rigid-ion Morse (force field) run on GdScO₃ (#164), superlattice with a 2 + 2 repeat finished: volume = 13 Å³ per atom; vs measured: GdScO3 (Pnma): volume = 12.47 Å³/atom (diffraction)
PET-OMat-S (machine-learned potential) run on D022 TaGa₃ finished: volume = 16 Å³ per atom; vs measured: volume = 16.05 Å³/atom (diffraction)
MACE-MPA-0 (machine-learned potential) run on Pb₂STe (#6) finished: volume = 33 Å³ per atom
LDA run on WMoSeSTe2 (P3m1), 1 + 1 superlattice finished: volume = 21 Å³ per atom
PET-OMAD-S (machine-learned potential) run on SnPbSeTe (#11), superlattice with a 2 + 2 repeat finished: volume = 30 Å³ per atom
PBEsol run on PdAuSn₄Bi₄ (#17), superlattice with a 2 + 2 repeat finished: volume = 26 Å³ per atom
MACE-MPA-0+D3(BJ) (machine-learned potential) run on 2H-WSe2 (P63/mmc) finished: volume = 21 Å³ per atom; vs measured: volume = 20.26 Å³/atom (diffraction)
PET-OMat-S (machine-learned potential) run on WN (P63/mmc) finished: volume = 10 Å³ per atom; vs measured: WN (P-6m2): volume = 10.23 Å³/atom (diffraction)
LDA run on In₂Ga₂Sb₃P (#111), superlattice with a 2 + 2 repeat finished: volume = 28 Å³ per atom
PET-OMat-S (machine-learned potential) run on AlInN2 (R-3m) finished: volume = 11 Å³ per atom
LDA run on ZrCl₄ (#13) finished: volume = 25 Å³ per atom; vs measured: volume = 27.82 Å³/atom (diffraction)
RPBE run on hcp Ti finished: volume = 18 Å³ per atom; vs measured: volume = 17.66 Å³/atom (diffraction)
PBE run on In₄Ga₂Sb₃As₃ (#115), superlattice with a 1 + 1 repeat finished: volume = 31 Å³ per atom
r²SCAN run on L12 NbCo₃ finished: volume = 12 Å³ per atom
PBE run on CdHgZn2Se4 (P3m1), 2 + 2 superlattice finished: volume = 27 Å³ per atom
PBEsol run on Si finished: volume = 20 Å³ per atom; vs measured: volume = 20.02 Å³/atom (298 K, diffraction)
LAK run on Ge finished: volume = 24 Å³ per atom; vs measured: volume = 22.64 Å³/atom (298 K, diffraction)
SevenNet-l3i5 (machine-learned potential) run on Co2Cu2AlGaAs2 (Pm), 1 + 1 superlattice (remark: doubtful: it relaxed to a cell whose proportions differ from the given one's by over 8%) finished: volume = 14 Å³ per atom
LDA run on CoNiSi₂Ge₂ (#160), superlattice with a 4 + 4 repeat finished: volume = 13 Å³ per atom
MACE-MPA-0 (machine-learned potential) run on InSc₂AlO₆ (#146) finished: volume = 11 Å³ per atom
PBE run on TiMoSeS (#156) finished: volume = 16 Å³ per atom
MACE-MPA-0 (machine-learned potential) run on CuGaO2 (P3m1) finished: volume = 13 Å³ per atom; vs measured: CuGaO2 (R-3m): volume = 11.32 Å³/atom (diffraction)
r²SCAN run on La₃Sc (#44) finished: volume = 34 Å³ per atom
PET-OMat-S (machine-learned potential) run on AlGaPAs (#25), superlattice with a 3 + 3 repeat finished: volume = 22 Å³ per atom